Formula & Space group & Case & Theory & Remark & Result & measured \\
\hline
rock-salt RbCl & Fm$\bar{3}$m & - & HSE06 hybrid DFT & - & calculated E$_{gap}$ 6.2 eV & band gap 8.3 eV \\
MgPt2Ni & Cmmm & - & AM05 & - & heat of formation -0.4 eV/atom & - \\
In$_3$NaP$_2$S$_2$ & P$\bar{4}$m2 & - & DFT (PBEsol) & - & hole effective mass (harmonic mean over directions) 0.330 mₑ; Hill shear modulus 15.94 GPa; Young's modulus (Voigt–Reuss–Hill average) 43.01 GPa; elastic tensor component C$_{11}$ 89.06 GPa; elastic tensor component C$_{12}$ 19.59 GPa & - \\
CsAlTe2 & I4/mcm & - & SG4 & - & static ε$_r$ 9 & - \\
NbHf$_2$VC$_4$ & Cmmm & - & PET-MAD-S 1.6 (machine-learned potential) & - & incompressibility 243 GPa & - \\
WMgO$_4$ & Cmcm & - & optPBE-vdW & - & cell volume per atom 14 Å³ per atom & WMgO4 (P2/c): volume 10.98 Å³/atom (diffraction) \\
SrOs2O6 & P-31m & +1.5% biaxial strain in the (0001) plane, other dimensions held & DFT-LDA & - & elastic strain energy 7.377 meV per atom; average in-plane stress (σ$_{xx}$ + σ$_{yy}$)/2 (tensile > 0) 5.759 GPa & - \\
BaCdAl2Si & Imm2 & - & SCAN & - & density of electronic states g(E) within roughly 0.2 eV on either side of the Fermi level 0.231 states/eV per atom & - \\
InCu$_5$ & C2/m & - & r2SCAN meta-GGA & - & density of electronic states g(E) within roughly 0.2 eV on either side of the Fermi level 0.305 states/eV per atom & - \\
AgZnPtSb & F$\bar{4}$3m & - & vdW-DF3-opt2 & - & density of electronic states g(E) within roughly 0.2 eV on either side of the Fermi level 0.585 states/eV per atom; average band velocity magnitude at E$_F$ 5.670 10⁵ m/s & - \\
TiNbCN & P$\bar{6}$m2 & - & WC & - & calculated E$_{gap}$ 0.0 eV & - \\
SrTi2Ir3 & P4/mmm & - & DFT-LDA & doubtful: it includes the strain energy of another functional's geometry & heat of formation -0.6 eV/atom & - \\
Ta2VC2 & R-3m & - & rev-vdW-DF2 & - & cell volume per atom 12 Å³ per atom & - \\
GaIn$_3$P$_4$ & Pmm2 & in the In$_3$GaAs$_4$ lattice & HISS+SOC & - & calculated smallest direct gap 1.200 eV & In0.75Ga0.25P (P63mc): band gap 1.6 eV (nanostructure, 10 K, photoluminescence assigned to band-to-band emission) \\
MnKF$_2$Cl$_2$ & P4/mmm & - & PET-OMat-S (machine-learned potential) & - & cell volume per atom 21 Å³ per atom & - \\
GaNa$_4$I$_5$ & I4/m & - & RS-DDH+SOC & - & calculated smallest direct gap 4.124 eV & - \\
Au$_2$TiHf & P4mm & at 7.5 GPa & r2SCAN meta-GGA & - & length of lattice vector a 3.363 angstrom; cell length c 6.114 angstrom; D$_{calc}$ 14.90 g/cc; average nearest-neighbor distance 2.753 angstrom; shortest center-to-vertex distance in the Hf coordination polyhedron 2.794 angstrom; d$_{max}$ from Hf to its first coordination shell 3.363 angstrom & - \\
Mg2AuIn & Cmmm & - & DFT (PBEsol) & - & cell volume per atom 19 Å³ per atom & - \\
VLuSe$_4$ & I4$_1$/a & - & r2SCAN meta-GGA & doubtful: the gap is so narrow that the bands may be inverted & CBM effective mass 1.13 mₑ & - \\
V & Pm-3n & - & r2SCAN meta-GGA & - & cell volume per atom 14 Å³ per atom & V (Im-3m): volume 13.89 Å³/atom (diffraction) \\
AgC$_2$N$_3$ & Pnma & uniaxially strained by -2% along [001] & PET-MAD-S 1.6 (machine-learned potential) & - & cell volume per atom 14 Å³ per atom & unstrained AgC2N3 (Pnma): volume 14.53 Å³/atom (diffraction) \\
Ge$_2$Si & Imma & - & r2SCAN meta-GGA & - & cell volume per atom 22 Å³ per atom & - \\
KInSe2 & I-4m2 & - & DFT (PBEsol) & - & Debye temperature Θ$_D$ from the average sound velocity 184.7 K & - \\
Hg$_2$Cd$_2$MgTe$_5$ & Imm2 & - & HSE06 hybrid DFT & - & heat of formation -0.6 eV/atom & - \\